* intermetallic LiPt<sub>2</sub>Cu (space group R-3m): DFT-r2SCAN calculated band-gap energy 0.0 eV
* fluorite-type barium dichloride: DFT-PBEsol V/N 31 Å^3/atom; vs expt.: volume = 32.95 Å³/atom (diffraction)
* Tl<sub>4</sub>BaV<sub>2</sub>O<sub>8</sub> (thallium barium vanadium oxide) (space group P4<sub>2</sub>/mnm): DFT-r2SCAN magnetization M 0.0 μ_B/atom
* MgZn<sub>5</sub>O<sub>6</sub> (magnesium zinc oxide) (space group P3m1): DFT-r2SCAN magnetization M 0.0 μ_B/atom
* intermetallic Hf<sub>3</sub>Zr<sub>3</sub>IrAl<sub>2</sub> (space group P-62m): DFT-r2SCAN magnetization M 0.0 μ_B/atom
* PbPoF<sub>6</sub> (space group R-3): DFT-HSE06 calculated minimum vertical gap between the valence and conduction bands 5.31 eV
* LiAg<sub>3</sub>Te<sub>4</sub> (lithium silver telluride) (space group Pnma): DFT-HSE06 calculated minimum vertical gap between the valence and conduction bands 0.99 eV
* MgCl2 (space group I-42d): r²SCAN+rVV10 magnetization M 0.0 μ_B/atom
* Cu3Ge4As7 (space group C2): DFT-r2SCAN magnetization M 0.0 μ_B/atom
* Pb<sub>3</sub>Se<sub>2</sub>Br<sub>2</sub> (space group R-3m): HSE06+D3 calculated band-gap energy 1.4 eV; vs expt.: Pb3Se2Br2 (cubic): band gap = 1.48 eV
* intermetallic SrPd<sub>2</sub>Zn<sub>2</sub> (space group I4/mmm), compare: mixture: LDA against the same mixture formation energy with respect to competing phases (LDA) 70 meV/atom
* KNi2S3 (space group P-3m1): DFT-r2SCAN (remark: without LO-TO splitting) ω<sub>max</sub>(Γ) 387 cm-1
* intermetallic Ca<sub>3</sub>Tl<sub>5</sub> (space group Cmcm): r²SCAN+rVV10, from the Fermi surface ⟨ħω_p⟩ 3.34 eV
* intermetallic Sc<sub>2</sub>Mg (space group I4/mmm): DFT-r2SCAN enthalpy of formation 0.0 eV/atom
* RuSi<sub>3</sub>As<sub>3</sub> (space group Cm): DFT-r2SCAN V/N 18 Å^3/atom
* metaboric acid (space group P2<sub>1</sub>2<sub>1</sub>2<sub>1</sub>): DFT-r2SCAN crystallographic density D<sub>x</sub> 2.58 g/cm3, cohesive energy 5.53 eV/atom; vs expt.: HBO2 (phase not stated): density = 2.486 g/cm³